{"formula": "rhombohedral MoLi2Br6", "sg": "R-3", "xc": "DFT-HSE06", "highest Mo on-site moment magnitude within atom-centered spheres [μ_B]": 1.54}
{"formula": "Ni2La3O7-2222", "sg": "Cmcm", "xc": "DFT-HSE06", "highest Ni on-site moment magnitude within atom-centered spheres [μ_B]": 1.43, "experiment": "ordered moment 0.66 μB (powder, for Ni, 4 K, muon spin rotation)"}
{"formula": "monoclinic TiCs3Cl6", "sg": "C2/c", "xc": "DFT-HSE06", "highest Ti on-site moment magnitude within atom-centered spheres [μ_B]": 0.83}
{"formula": "K2NaHgF6", "sg": "P21/c", "xc": "DFT-HSE06", "highest Hg on-site moment magnitude within atom-centered spheres [μ_B]": 0.36, "highest F on-site moment magnitude within atom-centered spheres [μ_B]": 0.17}